{"compound": "Ba₂PdO₃", "space_group": "Immm, no. 71", "method": "r²SCAN+rVV10", "calculated bandgap energy [eV]": 0.3}
{"compound": "cubic perovskite KBiO3", "space_group": "Pm-3m", "method": "G0W0 from r²SCAN", "reduction in band dispersion at EF by G₀W₀ corrections to r²SCAN [%]": -5, "G0W0 occupied bandwidth (r2SCAN starting point) [eV]": 12.81, "quasiparticle renormalization factor Z at EF from G₀W₀ on top of r²SCAN": 0.52}
{"compound": "CaHfO₃ (calcium hafnate)", "space_group": "R3̄, no. 148", "system": "temperature: 300, mass of: Ca, mass: 112.0", "method": "Boltzmann equation in r²SCAN, with Ca's mass set to 112", "Tr(κph)/3 at room temperature from the phonon Boltzmann equation at the r2SCAN level, with one atomic species assigned a different mass [W m⁻¹ K⁻¹]": 9.79, "maximum directional κL at room temperature from the r2SCAN phonon Boltzmann transport equation with one element's mass modified [W m⁻¹ K⁻¹]": 10.60, "minimum over directions of the lattice thermal conductivity κl at room temperature from r2SCAN Boltzmann transport with mass substitution on one element [W m⁻¹ K⁻¹]": 8.17, "κL,max/κL,min at room temperature (r²SCAN, BTE, mass of one element modified)": 1.30, "direction-averaged κL at room temperature without isotope scattering (r2SCAN phonon BTE, modified atomic mass for one element) [W m⁻¹ K⁻¹]": 9.89, "mean relative phonon linewidth at room temperature (BTE, r2SCAN, one element's mass changed) [%]": 1.87}
{"compound": "NaSrCl4", "space_group": "I41/amd", "method": "DFT-r2SCAN", "volume per atom [A^3/atom]": 27}
{"compound": "HfSnO₄", "space_group": "Cmmm, no. 65", "method": "DFT-HSE06", "calculated minimum direct band gap [eV]": 4.12}
{"compound": "TiTe3", "space_group": "P21/m", "method": "r²SCAN+rVV10", "magnetic moment [μB per atom]": 0.0}
{"compound": "Ni₆SiO₈", "space_group": "Fm3̄m, no. 225", "method": "DFT-HSE06", "formation energy per atom [eV/atom]": -1.8}
{"compound": "Ag2GeO3", "space_group": "P212121", "system": "temperature: 300", "method": "DFT-r2SCAN", "maximum directional lattice thermal conductivity at room temperature from the Boltzmann transport equation with r2SCAN [W m⁻¹ K⁻¹]": 1.64, "directionally averaged lattice thermal conductivity κl at room temperature for a monoisotopic composition (Peierls–Boltzmann equation, r2SCAN) [W m⁻¹ K⁻¹]": 1.44, "four-phonon scattering fraction for heat-carrying modes at room temperature from the Boltzmann transport equation with r2SCAN [%]": 11.7, "phonon mean-free-path at a normalised accumulated thermal conductivity of 0.5 at room temperature (Peierls–Boltzmann equation, r²SCAN) [nm]": 12.4, "r2SCAN-BTE κl ∥ a at room temperature [W m⁻¹ K⁻¹]": 1.64, "lattice thermal conductivity along the b axis at room temperature (BTE, r2SCAN) [W m⁻¹ K⁻¹]": 1.17}
{"compound": "GeSbTe", "space_group": "P3m1, no. 156", "system": "temperature: 300, bands: hse06, carriers: electrons, doping: 19", "method": "perturbation theory (r²SCAN)", "ε_inf specified in the AMSET settings": 42.2}
{"compound": "Tc₇Ni", "space_group": "P6̄m2, no. 187", "method": "DFT-r2SCAN", "formation energy per atom [eV/atom]": 0.0}
{"compound": "KTl₃Mn₂Sn₂Te₈", "space_group": "P222, no. 16", "method": "r²SCAN+rVV10", "calculated bandgap energy [eV]": 0.9}
{"compound": "HfTaGe₂As₂", "space_group": "P4mm, no. 99", "method": "DFT-PBEsol", "formation energy per atom [eV/atom]": -0.6}
{"compound": "BeGa₂GeN₄", "space_group": "P4̄2m, no. 111", "system": "compare: mixture", "method": "PBEsol against the same mixture relaxed again", "formation energy with respect to competing phases (PBEsol) [meV per atom]": 31}
{"compound": "SrNiH₃", "space_group": "Pm3̄m, no. 221", "method": "DFT-r2SCAN", "volumetric mass density [g cm⁻³]": 5.08, "signed distance to the hull of all other phases (positive above) [meV per atom]": 28, "cohesive energy per atom [eV/atom]": 3.15, "N(EF) [per eV per atom]": 0.18}
{"compound": "anatase-type zirconium dioxide", "space_group": "I4₁/amd, no. 141", "system": "temperature: 300, grain: 20", "method": "Boltzmann equation in the hybrid HSE06", "orientationally averaged κph at room temperature from the BTE with HSE06 force constants [W m⁻¹ K⁻¹]": 15.85, "lowest principal lattice thermal conductivity (LTC) at room temperature from an HSE06 phonon BTE calculation [W m⁻¹ K⁻¹]": 9.50, "max/min LTC anisotropy at room temperature (DFT-HSE06 + BTE)": 2.00, "mean relative phonon linewidth at room temperature (BTE, HSE06) [%]": 1.80, "relative coherence contribution to the lattice thermal conductivity at room temperature (BTE, HSE06) [%]": 3.00, "orientation-averaged phonon thermal conductivity at room temperature for a crystallite size of 20 nm, calculated with the HSE06 hybrid functional [W m⁻¹ K⁻¹]": 7.3, "measured": "ZrO2 (fluorite, Fm-3m): thermal conductivity = 2.1 W/(m K)"}
{"compound": "YHfN₂", "space_group": "R3̄m, no. 166", "method": "DFT-r2SCAN", "volumetric mass density [g cm⁻³]": 9.52, "signed distance to the hull of all other phases (positive above) [meV per atom]": -17, "cohesive energy per atom [eV/atom]": 6.99, "N(EF) [per eV per atom]": 0.21}
{"compound": "Li₈AlN", "space_group": "P3m1, no. 156", "system": "without spin polarization", "method": "DFT-r2SCAN", "formation energy per atom [eV/atom]": -0.3}
{"compound": "InMo3Se4", "space_group": "P-1", "method": "DFT-r2SCAN", "volume per atom [A^3/atom]": 22}
{"compound": "HfWRe₂N₆", "space_group": "C222₁, no. 20", "method": "Boltzmann equation in r²SCAN", "relative coherence contribution to the lattice thermal conductivity at room temperature (BTE, r2SCAN) [%]": 0.53, "ratio of κL in the most conductive direction to that in the least conductive at room temperature (Boltzmann transport, r²SCAN)": 5.38, "lowest principal lattice thermal conductivity at room temperature from the phonon Boltzmann equation with r2SCAN force constants [W m⁻¹ K⁻¹]": 8.96, "mean phonon Γ/ω at room temperature (r2SCAN BTE) [%]": 0.43, "r2SCAN direction-averaged lattice thermal conductivity κL at room temperature [W m⁻¹ K⁻¹]": 33.7}
{"compound": "L11 CoPt", "system": "compare: mixture", "method": "RPBE", "V0 (RPBE) [A^3/atom]": 13.94, "RPBE formation energy [eV/atom]": -0.047, "largest magnetic moment on any atom in GGA-RPBE [Bohr magnetons]": 1.98, "measured": "CoPt (P4/mmm): volume = 13.34 Å³/atom (diffraction), formation enthalpy = -25 kJ/mol, or -0.13 eV/atom (thermochemical compilation)"}
{"compound": "VWO4", "space_group": "Pc", "method": "r²SCAN+U", "formation energy per atom [eV/atom]": -2.3}
{"compound": "HfZr₂O₃", "space_group": "P6̄2m, no. 189", "method": "DFT-r2SCAN", "rigidity modulus [GPa]": 129, "elastic modulus (E) [GPa]": 322}
{"compound": "CdBi₂O", "space_group": "Pmna, no. 53", "system": "wavelength: 633, thickness: 10", "method": "r²SCAN, for the best-conducting or the mean polarisation", "remark": "above a zero of ε1 at 5.35 eV that is too damped to count", "Epl of the lowest plasmon mode (best-conducting or average polarization) [eV]": 10.56}
{"compound": "BaPbFeNbO₆", "space_group": "Aem2, no. 39", "method": "r²SCAN+U", "maximum local magnetic moment [Bohr magnetons]": 3.94, "spontaneous magnetization [T]": 0.00, "min(E_non-FM) − EFM [meV per magnetic atom]": -16}